CaC6 (R-3m): calculated and measured properties

Resistivity at 300 K
- lab: 46 μΩ cm (in the basal plane, 300 K, dc four-probe)
- calculated, r²SCAN: 18 μΩ cm
- calculated, GGA-PBEsol: 18.55 μΩ cm

Bulk modulus
- lab: 119 GPa (rhombohedral, 300 K, synchrotron x-ray diffraction in diamond-anvil cell)
- calculated, r²SCAN: 170 GPa
- calculated, r2SCAN+rVV10: 173 GPa

Electron-phonon coupling
- lab: 0.6 (by McMillan's formula, McMillan formula)
- calculated, GGA-PBEsol: 0.796
- calculated, r²SCAN: 0.85
- calculated, linear response in r2SCAN: 0.85
- calculated, linear response in PBEsol: 0.8